DFT results

## Ga2AlN3 [Imm2, no. 44]
PBE results
lowest Γ-point phonon frequency excluding acoustic modes (imaginary reported as negative): 173.4 cm⁻¹

## Na2PdC2 [P-3m1]
HSE06 results
calculated minimum direct band gap: 1.600 eV
lab value: smallest direct gap 2.09 eV (powder, diffuse reflectance)

## ordered Ge0.25Si0.75O2 [Cmmm, no. 65], +2.25% shear strain between [010] and [001]
PBEsol results
energy difference ΔE with respect to the unstrained lattice: 2.487 meV/atom
τ_shear: 4.302 GPa

## Fe2CoPt2Ru3 [Pmm2, no. 25]
PET-OMat-S (machine-learned potential) results
lowest Γ-point phonon frequency excluding acoustic modes (imaginary reported as negative): 93.95 cm⁻¹

## Ti2CS [P6_3/mmc, no. 194], at 4 GPa
revTPSS results
N(E) within ~0.2 eV of EF: 0.245 states/eV per atom

## 2H-silicon carbide, -0.5% uniaxial strain along [0001]
GFN1-xTB (tight binding) results
energy difference ΔE with respect to the unstrained lattice: 0.398 meV/atom
σ_uniaxial (tensile > 0): -2.248 GPa

## Cs2AgAuI3Cl3 [Amm2], Amm2 order with 33% unlike pairs
r²SCAN0 results
remark: doubtful: it includes the strain energy of another functional's geometry
energy relative to the Fmm2 ordering: 40.00 meV/atom

## Al3NPAs [Cm, no. 8]
PBEsol results
N(E) within ~0.4 eV of EF: 0.102 states/eV per atom